orthorhombic VWNiPt3 [Pmmn] | r2SCAN meta-GGA | ρ_calc 17.16 g/cm³ | E_compound − E_competing phases 22 meV/atom | cohesive energy 6.12 eV per atom | total DOS at the Fermi energy 0.52 per eV per atom
monoclinic Ba3(O2)4 [C2/m] | r2SCAN meta-GGA | formation energy from the elements -1.67 eV per atom
trigonal Mg2Al2Te2Se3 [P-3m1] | a hybrid's calculation of manganese's light (HSE06 ΔSCF on r2SCAN+U's structure, scaled to measurement) | emission energy Eem of Mn²⁺ 1.84 eV
monoclinic Cs2RbBi2Ta3O12 [P21/m] | r2SCAN+rVV10 | formation energy from the elements -2.44 eV per atom